RuCo3La2As4 (space group P-4m2) by r²SCAN -> stiffness matrix element C11 228 GPa, stiffness matrix element C12 74.5 GPa, stiffness matrix element C13 92.9 GPa, stiffness matrix element C33 219 GPa, stiffness matrix element C44 85.7 GPa, stiffness matrix element C66 59.3 GPa
Zr2CaH7 (space group I4mm) by r²SCAN -> n(Zr 4d) per atom summed over filled states 3.1, occupied Zr 4d band centre relative to E_F -3.65 eV, n(H 1s) per atom summed over filled states 1.3, occupied H 1s band centre relative to E_F -5.68 eV
NbCuO3 (space group R-3c) by HSE -> calculated direct gap E_g^dir 1.44 eV, calculated band gap in the presence of spin-orbit coupling 1.37 eV; vs experiment: NbCuO3 (C2/m): smallest direct gap 2.09 eV (powder, diffuse reflectance); NbCuO3 (monoclinic, C2/m): band gap 2.0 eV
Cu4RhY (space group Cmmm) by r²SCAN -> real part of the dielectric constant at a wavelength of 633 nm -10, imaginary part of the dielectric function at 633 nm 27
VTe2 (space group C2/m) by r²SCAN+rVV10 -> magnitude of m_s(V) with SOC 1.57 μB, total spin magnetic moment with spin-orbit coupling 1.33 μB per formula unit
V9Cu (space group Cmmm) by r²SCAN -> real part of the dielectric constant at a wavelength of 633 nm 0.62, imaginary part of the dielectric function at 633 nm 20
CuZn2Ga8 (space group C2/m) by r²SCAN -> Bader volume averaged over Cu sites 13.9 Å³, Bader volume averaged over Zn sites 15.6 Å³, Bader volume averaged over Ga sites 18.5 Å³
Y3NiAl3 (space group C2/m) by r²SCAN -> mean atomic volume 22 Å3/atom